First-principles data

When triclinic Rh$_{2}$TeBr$_{5}$ (space group P$\bar{1}$, triclinic) is calculated with r2SCAN+D4, the total magnetic moment per atom is 0.00 Bohr magnetons per atom. We ran r2SCAN+rVV10 on monoclinic B$_{3}$Se$_{2}$S$_{3}$I$_{4}$ (space group Pm, monoclinic) (no spin) and found that its mean atomic volume is 30.2 Å3/atom. When OsO2 (space group I4/m) (compare: structure) is calculated with RPBE, the RPBE band gap is 0.20 eV. When orthorhombic NiK$_{2}$P$_{2}$ (space group Cmcm, orthorhombic) is calculated with r²SCAN, the mean atomic volume is 23.0 Å3/atom. Experimentally, it has a volume of 24.76 Å³/atom (diffraction). We ran r2SCAN+U on Cr2UO6 (space group P-31m) and found that its ρ$_{calc}$ is 7.25 g/cm³ and its E$_{hull}$ (compound itself excluded from the hull) is -17 meV/atom. In experiments on Cr2UO6 (phase not stated), the density is 7.31 g/cm³ (calculated from X-ray cell, powder X-ray diffraction). We ran r²SCAN on triclinic FeCaLiF$_{6}$ (space group P1, triclinic) and found that its mean atomic volume is 12.8 Å3/atom. When monoclinic sodium hexafluorostannate (space group C2/m, monoclinic) (no spin) is calculated with r2SCAN+U, the mean atomic volume is 19.0 Å3/atom. When Mn2O3 (space group I4/m) is calculated with r²SCAN, the ρ$_{calc}$ is 4.30 g/cm³, the E$_{hull}$ (compound itself excluded from the hull) is 161 meV/atom and the crystal binding energy relative to isolated atoms is 4.91 eV atom⁻¹. In the lab, Mn2O3 (Ia-3) shows a cohesive energy of 2267.9 kJ/mol, or 4.701 eV per atom (enthalpy of atomisation at 298 K). In the lab, Mn2O3 (bixbyite, Ia-3) shows a density of 5.027 g/cm³ (X-ray density from cell volume, diffraction). We ran rev-vdW-DF2 on orthorhombic OsN$_{2}$Br$_{2}$ (space group Immm, orthorhombic) and found that its calculated smallest direct band-gap energy E$_{g}$,dir is 1.00 eV. When trigonal Mn$_{2}$CdO$_{3}$ (space group P$\bar{3}$m1, trigonal) is calculated with G₀W₀@HSE06, the minimum spin-conserving direct band gap (HSE06+G0W0) is 2.07 eV, the CBM exchange splitting (G0W0, HSE06 starting point) is 0.00 eV, the E$_{g}$ (G0W0/HSE06) is 2.07 eV and the splitting between majority- and minority-spin valence band edges in HSE06-based G0W0 is 0.00 eV. We ran an optimally tuned hybrid (PBE-based) on orthorhombic SnHf$_{2}$O$_{6}$ (space group Pca2$_{1}$, orthorhombic) and found that its tuned short-range Hartree–Fock exchange fraction is 27.2 % and its spread Ω of the Wannier function used in the optimal tuning is 0.97 Å². When orthorhombic Ir$_{4}$Ru$_{3}$Fe (space group Cmmm, orthorhombic) (no spin) is calculated with PBE, the ρ$_{calc}$ is 17.03 g/cm³, the crystal binding energy relative to isolated atoms is 6.83 eV atom⁻¹ and the DOS(E$_{F}$) is 1.15 per eV per atom. We ran r²SCAN on cubic PbSrBa (space group F$\bar{4}$3m, cubic) and found that its ρ$_{calc}$ is 5.04 g/cm³, its E$_{hull}$ (compound itself excluded from the hull) is 71 meV/atom and its crystal binding energy relative to isolated atoms is 2.90 eV atom⁻¹. When trigonal AgBr$_{2}$ (space group P$\bar{3}$m1, trigonal) is calculated with r2SCAN+rVV10, the mean atomic volume is 25.9 Å3/atom. When orthorhombic AlMgCaF$_{7}$ (space group Imma, orthorhombic) is calculated with r²SCAN, the enthalpy of formation is -3.94 eV atom⁻¹. We ran HSE06 on orthorhombic SnAu$_{2}$SrS$_{4}$ (space group I222, orthorhombic) and found that its calculated band gap is 1.42 eV. When monoclinic ZrAg$_{7}$F$_{15}$ (space group Cm, monoclinic) (gap: HSE06, wavelength: 808, thickness: 500) is calculated with r²SCAN, the calculated Kane energy at the minimum direct band gap is 0.00 eV. We ran r2SCAN+rVV10 on orthorhombic MnBaSb$_{2}$ (space group Imm2, orthorhombic) and found that its enthalpy of formation is -0.82 eV atom⁻¹. When trigonal Bi$_{2}$RbBrF$_{6}$ (space group P$\bar{3}$m1, trigonal) is calculated with DD-r2SCANH with spin-orbit coupling, the calculated band gap is 5.38 eV. When KLiPbO2 (space group Cm) is calculated with HSE06+D3, the calculated band gap is 3.59 eV. We ran r2SCAN+U on rhombohedral Fe$_{3}$Sb$_{4}$O$_{6}$F$_{6}$ (space group R3m, rhombohedral) and found that its current spin polarization P (maximized over direction) is 0.0 %, its largest altermagnetic band splitting is 0.00 eV and its average AM spin splitting is 0.000 eV. When tetragonal ZnLa$_{2}$BaS$_{5}$ (space group I4/mcm, tetragonal) is calculated with HSE06, the calculated smallest direct band-gap energy E$_{g}$,dir is 2.29 eV. When TaNiAs (space group Pnma) is calculated with r²SCAN, the compression modulus is 208 GPa. We ran HSE06+D3 on triclinic B$_{3}$SeS$_{4}$ (space group P1, triclinic) and found that its calculated band gap is 2.13 eV. We ran r²SCAN on ZrTi3Sb4 (space group P-3m1) and found that its enthalpy of formation is -0.62 eV atom⁻¹. When alpha-Bi$_{2}$Pd (space group C2/m, monoclinic) is calculated with r2SCAN+rVV10, the total magnetic moment per atom is 0.00 Bohr magnetons per atom. When Au4Ti5N4 (space group R-3m) is calculated with r²SCAN, the rigidity modulus is 74.1 GPa and the elastic modulus is 198 GPa. We ran PBE on α-tin monosulfide (space group Pnma, orthorhombic) and found that its enthalpy of formation is -0.46 eV atom⁻¹. In the lab, it shows a formation enthalpy of -23 kcal/mol. We ran r²SCAN on orthorhombic MnBe$_{3}$N$_{3}$ (space group Cmcm, orthorhombic) and found that its total magnetic moment per atom is 0.00 Bohr magnetons per atom. When hexagonal BeSrSiO$_{4}$ (space group P6$_{3}$, hexagonal) is calculated with PBE, the enthalpy of formation is -2.92 eV atom⁻¹. When orthorhombic PtCoO$_{3}$ (space group Fdd2, orthorhombic) is calculated with r2SCAN+U, the enthalpy of formation is -0.85 eV atom⁻¹. We ran r²SCAN on orthorhombic RhTc$_{3}$ (space group Pmmn, orthorhombic) and found that its ρ$_{calc}$ is 11.76 g/cm³, its crystal binding energy relative to isolated atoms is 6.21 eV atom⁻¹ and its DOS(E$_{F}$) is 0.844 per eV per atom.